Sn3GeO8 in R-3
functional: GGA-PBEsol
remark: without LO-TO splitting
ω_max(Γ): 642 cm-1

LaLuAl2O6 in R32
functional: GGA-PBE
mass density: 7.228 g/cm^3
average nearest-neighbour interatomic distance: 1.991 Å
length of lattice vector a: 5.338 Å
c lattice constant: 12.96 Å

InAl2BP4 in P3m1, uniaxial [0001] strain of +1.5%
functional: r²SCAN
strain energy per atom: 2.757 meV atom⁻¹
uniaxial tensile stress (negative in compression): 3.056 GPa

SnZnSeTe in P4/mmm
functional: DFT-LDA
wavenumber of the lowest-lying optical phonon at the Brillouin zone centre (negative if imaginary): -95.85 cm-1

Mo2F5 in C2/c
functional: GGA-PBE
remark: not the ground state; doubtful
mean distance between the Mo site and its first-shell neighbors: 2.070 Å

M'-yttrium tantalate in P2/c, Pc starting geometry
functional: GGA-PBEsol
average volume per atom: 12.1 Å^3/atom
experiment: volume 12.21 Å³/atom (diffraction)

PbGe2C in P3m1
functional: PET-OMAD-S (machine-learned potential)
remark: doubtful: it includes the strain energy of another functional's geometry
E_f: 0.54 eV per atom

MgSn3Zn2O6 in P3m1
functional: rVV10
average volume per atom: 16.0 Å^3/atom

CsFeZn3F9 in P-6c2
functional: PBE+U
E_f: -2.64 eV per atom

Fe7Co in Im-3m, +2.4% biaxial strain parallel to (001)
functional: GGA-PBEsol
mass density: 8.331 g/cm^3
average nearest-neighbour interatomic distance: 2.443 Å
shortest Co–neighbor distance in the first coordination shell: 2.443 Å
largest Co–ligand distance in the first coordination shell: 2.443 Å
lattice strain Δd/d_0 of the (001) planes: -2.196 %

Ta3NbC2N2 in P3m1, uniaxial [0001] strain of -1%
functional: PET-OMat-S (machine-learned potential)
average volume per atom: 13.8 Å^3/atom

Tl4Ga4SSe7 in Pm, +3% biaxial (001) strain at constant perpendicular cell length
functional: rev-vdW-DF2
strain energy per atom: 11.34 meV atom⁻¹
avg. in-plane stress (+ = tension): 2.125 GPa